Crystal & Case & Functional & Phonon-induced electrical resistivity parallel to the basal plane at room temperature [μΩ-cm] & 300 K lattice-scattering resistivity along c [μΩ-cm] & Total EPC strength λ & Electronic mean free path at room temperature [nm] & experiment \\
\hline
fcc iridium & ε_[111] = -2.25%, uniaxial & r²SCAN & 4.516 & 4.583 & 0.425 & 8.770 & unstrained Ir (Fm-3m): electron–phonon coupling constant 0.34 (by McMillan's formula, inverted McMillan formula from Tc and the Debye temperature); unstrained Ir (fcc, Fm-3m): resistivity 5.3 μΩ cm (273 K) \\